Simulation summary

crystal, symmetry, functional, mean atomic volume [Å³ per atom], experiment
NaFeP2O7, P21, PBE+U, 12.6, NaFeP2O7 (P21/c): volume = 11.69 Å³/atom (diffraction)
LuPtCu4, F-43m, PET-OMat-S (machine-learned potential), 14.2, -
LiNi2Sn, Fm-3m, PBEsol, 12.9, volume = 13.25 Å³/atom (diffraction)
hcp Hf, "P63/mmc, No. 194", r2SCAN, 22.2, volume = 22.35 Å³/atom (diffraction)